With DFT (PBE), we obtain for filled skutterudite LaOs4Sb12 (P = 8 GPa) a cell volume per atom of 23.0 A^3/atom.

Calculations on MoS2Se2Sn (Cm) with rev-vdW-DF2 yield a cell volume per atom of 21.7 A^3/atom.

Calculations on Ge2Lu2O5 (P-3m1) (P = 2 GPa) with DFT (PBEsol) yield a cell volume per atom of 13.7 A^3/atom.

Calculations on CdI2-type NiO2 (ε_biax = +0.75% in the (0001) plane) with PBE+D3(BJ) yield a cell volume per atom of 10.1 A^3/atom.

With SevenNet-l3i5 (machine-learned potential), we obtain for ordered Ga0.625Al0.375N (Cm) a cell volume per atom of 11.3 A^3/atom.

With r2SCAN meta-GGA, we obtain for L12 Ni3Ge (Pm-3m) a cell volume per atom of 11.1 A^3/atom.

Calculations on B27 BFe (AFM, alternating (010) planes) with revPBE yield a cell volume per atom of 8.1 A^3/atom. Experimentally, BFe (Pnma) has a volume of 8.23 Å³/atom (300 K, diffraction).

Calculations on CoNiSi4 (P4/mmm) (ε_biax = +2% in the (001) plane) with PET-MAD-S 1.6 (machine-learned potential) yield a cell volume per atom of 12.9 A^3/atom.

With BLYP, we obtain for Mg2SO (P4/mmm) (-0.5% biaxial strain in the (001) plane) a cell volume per atom of 14.6 A^3/atom.

With DFT (PBE), we obtain for Bi2GaTl (P4/mmm) (+0.8% uniaxial strain parallel to [100]) a cell volume per atom of 29.7 A^3/atom.

Calculations on Li3Ag3SbAs (P3m1) with MACE-MPA-0 (machine-learned potential) yield a cell volume per atom of 19.2 A^3/atom.

With PET-MAD-S 1.6 (machine-learned potential), we obtain for C3La2 (I-43d) (ε_biax = -0.8% in the (001) plane) a cell volume per atom of 16.8 A^3/atom. Experiment gives unstrained C3La2 (I-43d) a volume of 17.14 Å³/atom (diffraction).

With CHGNet 0.3.0 (machine-learned potential), we obtain for Al2AsGa2N3 (P3m1) (remark: doubtful: it relaxed to a cell whose proportions differ from the given one's by over 8%) a cell volume per atom of 13.5 A^3/atom.

With Tersoff (force field), we obtain for Ge3Si (C2/m) (+1.6% biaxial strain in the (100) plane) a cell volume per atom of 22.5 A^3/atom.

With DFT (PBEsol), we obtain for O6Pb2TaTi (Fm-3m) a cell volume per atom of 12.7 A^3/atom.

With DFT (PBEsol), we obtain for AuZn2 (Fm-3m) a cell volume per atom of 17.9 A^3/atom.

Calculations on GeHfO8SiW (P-1) with DFT-LDA yield a cell volume per atom of 10.0 A^3/atom.

With DFT (PBEsol), we obtain for CoFe2Ni (P4/mmm) (-0.75% uniaxial strain parallel to [100]) a cell volume per atom of 10.8 A^3/atom.

Calculations on T2-Al2C2Mg with DFT (PBEsol) yield a cell volume per atom of 11.4 A^3/atom. As measured, it has a volume of 11.49 Å³/atom (298 K, diffraction).

Calculations on CrVAs2Cl2 (P-6m2) (-0.5% uniaxial strain along [11-20]) with rev-vdW-DF2 (remark: doubtful) yield a cell volume per atom of 17.9 A^3/atom.

Calculations on Al4NPAs2 (Pmm2) with PBE+D3(BJ) yield a cell volume per atom of 19.9 A^3/atom.

With DFT-LDA, we obtain for L11 CuNi a cell volume per atom of 10.4 A^3/atom.

With DFT (PBEsol), we obtain for SrHfO3 (Cmcm) a cell volume per atom of 13.5 A^3/atom.

Calculations on ordered PtGe0.25Si0.75 (Cmc21) with DFT (PBE) yield a cell volume per atom of 15.9 A^3/atom.